Simulation summary

[DFT-PBEsol] HgGa4P4Se (R3m), +1.5% biaxial strain in the (0001) plane: volume = 22 Å³/atom
[r2SCAN-L] AlGa₃N₂As₂ (P3m1, no. 156): volume = 17 Å³/atom
[PET-OMAD-S (machine-learned potential)] ScHfZr₃ (Cm, no. 8): volume = 22 Å³/atom
[DFT (LDA)] TaRh₂ (P2₁/m, no. 11): volume = 15 Å³/atom
[DFT-r2SCAN] In₂ZnSnN₄ (Pm, no. 6): volume = 15 Å³/atom
[HSE12s] Hg₇S₂Se₃Te₂ (R3m, no. 160): volume = 30 Å³/atom
[r2SCAN+SOC] WTaGe2Si2 (Amm2): volume = 15 Å³/atom
[GAM] TiPtSi (F4̄3m, no. 216): volume = 17 Å³/atom
[rev-vdW-DF2] AlB₂N₃ (Cm, no. 8), at 8 GPa: volume = 8 Å³/atom
[rVV10] HfSn₃S₇Se (P3m1, no. 156): volume = 24 Å³/atom
[DFT-PBEsol] Na2MgC2O6 (R-3m): volume = 11 Å³/atom [measured: Na2MgC2O6 (R-3): volume 10.52 Å³/atom (diffraction)]
[PET-MAD-S 1.6 (machine-learned potential)] Pb₅SnTe₆ (C2/m, no. 12): volume = 35 Å³/atom
[PET-OMAD-S (machine-learned potential)] YPdAs (P6₃mc, no. 186): volume = 19 Å³/atom
[DFT-PBEsol] chalcopyrite CGSe (I4̄2d, no. 122): volume = 22 Å³/atom [measured: volume 21.76 Å³/atom (293 K, diffraction)]
[DFT-r2SCAN] Lu₂SiO₅ (lutetium monosilicate) (C2/c, no. 15): volume = 11 Å³/atom [measured: Lu2SiO5 (P21/c): volume 12.04 Å³/atom (diffraction)]
[DFT-PBEsol] NaCuAl₂Se₄ (I4̄, no. 82): volume = 24 Å³/atom
[DFT-r2SCAN] β-cristobalite silicon(IV) oxide (I4̄2d, no. 122), -2% [110] uniaxial strain: volume = 15 Å³/atom [measured: unstrained SiO2 (P3221): volume 12.56 Å³/atom (298 K, diffraction)]
[PET-OMat-S (machine-learned potential)] ScRuGa (Imma): volume = 17 Å³/atom
[DFT (LDA)] B1 zirconium(III) nitride, -1.2% [001] uniaxial strain: volume = 11 Å³/atom [measured: unstrained ZrN (Fm-3m): volume 11.99 Å³/atom (diffraction)]
[DFT-r2SCAN] Ta₂ZrMoP₄ (P3m1, no. 156): volume = 16 Å³/atom
[DFT-PBEsol] L12 TaIr₃, at 8 GPa: volume = 14 Å³/atom [measured: TaIr3 (Pm-3m) at ambient pressure: volume 14.70 Å³/atom (diffraction)]
[SevenNet-l3i5 (machine-learned potential)] Ba₂CuAuO₄ (C2/m, no. 12): volume = 18 Å³/atom
[r2SCAN+D3(BJ)] CsAgSiC (Ama2, no. 40) (remark: doubtful: it relaxed to a cell whose proportions differ from the given one's by over 8%): volume = 35 Å³/atom
[DFT-PBEsol] CsKPdO2 (C2/m): volume = 18 Å³/atom